formula; space group; method; remark; calculated energy band gap [eV]; observed
KTaW5S12; Pm; HSE06; -; 2.20; -
triclinic Zn3GeTe5; P1, no. 1; HSE06; -; 1.35; -
triclinic Ga8Gd16O35; P1, no. 1; HSE06; -; 3.53; -
orthorhombic PbCsBr3; -; DD-RSH-CAM with spin-orbit coupling; -; 2.31; -
monoclinic InZr4N; P2/m, no. 10; HSE06; -; 0.00; -
trigonal ZrHf2Se6; P-3m1, no. 164; HSE06; -; 1.07; -
rock-salt NdO; -; r²SCAN; 4f levels left out; 0.00; band gap = 0 eV (NaCl type, metallic, no gap)
orthorhombic AlYO3; Pnma, no. 62; HSE06; -; 7.36; -
monoclinic BiSe2; C2/m, no. 12; HSE06; -; 1.16; -
tetragonal ordered Mg0.2Cd0.8Se; I-4, no. 82; HSE06; -; 1.94; -
trigonal Ru4TiBa6CsO18; P-3m1, no. 164; HSE06; -; 0.00; -
Na2Zr10Bi2N5; I-4m2; r²SCAN; -; 0.00; -
rhombohedral Sr3AlB3O9; R-3, no. 148; r²SCAN; -; 5.81; -
Ba3PtZrSe4S2; Cc; HSE06; -; 2.26; -
triclinic Sn28O41Se; P1, no. 1; HSE06; -; 3.26; -
trigonal MgEr6Ge2S14; P3, no. 143; r²SCAN; 4f levels left out; 2.42; -
Pb3MgSe4; Cmmm; HSE06; -; 0.67; -
monoclinic Be3CdHgSe5; P21, no. 4; DD-r²SCANH with spin-orbit coupling; -; 2.91; -
monoclinic Re3W2O2N8H5; Cm, no. 8; HSE06; -; 0.95; -
monoclinic ordered Zr0.5Ti0.5Se2; P2/m, no. 10; HSE06; -; 0.42; -
Ag15Co15In2Sb2O38; P3; r²SCAN+U+rVV10; -; 0.51; -
orthorhombic ZrCuRbS3; Pnma, no. 62; HSE06; -; 1.37; ZrCuRbS3 (Cmcm): band gap = 1.44 eV (diffuse reflectance)
orthorhombic AuW2Ta4Te; Cmcm, no. 63; r²SCAN; -; 0.00; -
monoclinic Ta2Sc3S10; C2/m, no. 12; r²SCAN+D4; -; 1.16; -
monoclinic Zr7Hf2Mg3Li12N18; C2/m, no. 12; HSE06; -; 2.44; -
cubic La3NaSiSe3; I4132, no. 214; HSE06; -; 0.39; -
monoclinic NbYO4; P2/c, no. 13; r²SCAN; -; 3.88; NbYO4 (C2/c): band gap = 4.4 eV (transmittance)
monoclinic Ni2SiAs; P21/m, no. 11; r²SCAN; -; 0.00; -
cubic Mg3Nd; Fm-3m, no. 225; r²SCAN; 4f levels left out; 0.00; -
monoclinic Zn24S23; Pm, no. 6; r²SCAN; -; 2.49; -
tetragonal SnCd3P2Se2; P-4m2, no. 115; r²SCAN; -; 0.50; -
orthorhombic GaO; Pnnm, no. 58; HSE06; -; 3.03; -